- OsRuB₄ in Pmm2, (110) surface plane, 7.3 Å film: vdW-DF density of states within about 0.2 eV of the Fermi level 0.304 states/eV per atom
- FeB-type titanium monosilicide, neutral missing titanium atom (v_Ti), 32-atom cell, Ti-rich: DFT (PBE) defect formation energy 3.3 eV
- MgZnCdHgSe₄ in Pm: DFT (PBE) density 5.399 g/cm³, mean distance to the nearest neighbour 2.565 Å, lattice constant a 6.059 Å, lattice constant b 4.271 Å, lattice constant c 8.539 Å, β of the conventional cell 90.07 °
- BiSbSeTe₂, nanosheet: PBE+D3 electron affinity 4.4 eV
- Mg₃Zn₄S₆Se in P1, neutral missing zinc atom (v_Zn) (site 1 of 4), 28-atom cell: DFT (PBEsol) (remark: doubtful: the moment doesn't fit the electron count, so bands are partly filled on this k-mesh) calculated widest gap near the Fermi level 2.267 eV, calculated gap between filled and empty levels 0.000 eV
- Ti₂TaW₃ in P3m1: PET-OMAD-S (machine-learned potential) (remark: without LO-TO splitting) top optical phonon 290 cm⁻¹
- Mo₂SSeTe₂ in P3m1: HSE06@PBE calculated widest gap near the Fermi level 0.940 eV, calculated gap between filled and empty levels 0.940 eV
- lithium iodide, (110) surface slab, about 11 Å thick, with Br for the outermost I: DFT (PBE) ionization potential 5.3 eV
- hexagonal tungsten mononitride in P6̄m2, (112̄0) surface plane, 8.6 Å film: PET-OMAD-S (machine-learned potential) surface energy 1.9 J/m²
- Mo in Im-3m, (110) surface, 6.7 Å film: DFT (PBEsol) (remark: doubtful: it includes the strain energy of another functional's geometry) surface energy 3.2 J/m² [expt.: Mo (Im-3m): mean surface energy = 1.96 J/m² (solid at melting point)]
- magnesium metasilicate in C2/m, (001) surface plane, 16.5 Å film: DFT (PBEsol) electron affinity 3.3 eV
- Sc₃InAlN₅ in I4mm, (110) surface plane, 4.5 Å film: PET-MAD-S 1.6 (machine-learned potential) surface energy 1.2 J/m²
- SnSi₇ in P4̄m2, neutral tin-on-silicon antisite (Sn_Si) (site 1 of 4), 32-atom cell: DFT (PBE) mean outward shift of the defect site's first shell of neighbours 0.166 Å, largest shift of a host atom 0.182 Å
- antimony orthophosphate in P2₁/m, nanosheet, 1 layer: PBE+D3(BJ) (remark: doubtful) hole mass (harmonic mean over directions) 1.173 m_e
- MgZnO₂ in R3̄m, neutral missing oxygen atom (v_O) (next to 6 Zn), 32-atom cell, from the pure elements: DFT (PBE) defect formation energy 4.0 eV
- MoReSn2S8 in Pmm2, Zr substituting for Sn (site 2 of 2), 1 in 4: PET-OMat-S (machine-learned potential) (remark: doubtful: it includes the strain energy of another functional's geometry) substitution energy -4.0 eV
- NbW in Pm-3m: PW91 volume 17 Å³ per atom
- chromium monosilicide in P2₁3, (001) surface plane, 6.8 Å film: WC (remark: doubtful) work function 4.4 eV [expt.: CrSi (P213): work function = 3.47 eV (298 K)]
- YScAlN3 in Pmmm: HSE06 hybrid DFT calculated band gap 1.6 eV
- sodium metaniobate in C2/c: HSEsol calculated band gap 5.1 eV [expt.: NaNbO3 (Pbcm): optical gap = 3.5 eV (at an unstated temperature, by electron energy-loss spectroscopy, on a polycrystal)]
- orthorhombic perovskite sodium metatantalate in Pnma, (001) surface plane, 5.5 Å film: DFT (PBEsol) surface energy 1.0 J/m²
- CdZnO2 in P-4m2, neutral Cu interstitial, 32-atom cell: r2SCAN meta-GGA calculated widest gap near the Fermi level 0.562 eV, calculated gap between filled and empty levels 0.000 eV
- zirconium(IV) oxide, (010) surface slab, about 8 Å thick, with W for the outermost Zr: DFT (PBEsol) ionization potential 5.6 eV
- Cu2CdSiSe4 in I-4, Mn substituting for Cu (site 2 of 2), 12.5% Mn: DFT-LDA (remark: doubtful: the moment doesn't fit the electron count, so bands are partly filled on this k-mesh) net spin moment of the cell 4.155 μB, largest spin moment on one atom 3.840 μB
- Ga₂AlAs₃ in Imm2, (100) surface plane, 10.1 Å film: DFT (PBEsol) surface energy 0.7 J/m²
- wurtzite AlAs in P63mc, (11-20) surface, 10.0 Å film: r2SCAN meta-GGA electron affinity 3.8 eV [expt.: AlAs (F-43m): electron affinity = 3.56 eV]
- Ni2GeSi in Pmc21, (010) surface, 5.6 Å film: DFT (PBE) work function 4.2 eV
- Ge₂N₂O in Cmc2₁: WC mean electron mass 0.32 electron masses
- tetragonal zirconium trialuminide, neutral missing zirconium atom (v_Zr), 40-atom cell: rev-vdW-DF2 density of states within about 0.4 eV of the Fermi level 0.290 states/eV per atom
- SnSiO₄ in C222₁, phosphorus-on-oxygen substitution (P_O) (site 1 of 2), 1 in 16: HSE06@PBE calculated widest gap near the Fermi level 2.504 eV, calculated gap between filled and empty levels 2.504 eV, net spin moment of the cell 1 μB, largest spin moment on one atom 0.324 μB
- In2Al3P4As in R3m, Ge substituting for In (next to 4 P), 1 in 8: DFT (PBE) (remark: doubtful: the moment doesn't fit the electron count, so bands are partly filled on this k-mesh) net spin moment of the cell 0.670 μB, largest spin moment on one atom 0.100 μB
- Ga₅AlPAs₅ in P3m1, tellurium-on-arsenic substitution (Te_As) (site 4 of 5), 20% Te: HSE06 hybrid DFT calculated widest gap near the Fermi level 0.569 eV, calculated gap between filled and empty levels 0.000 eV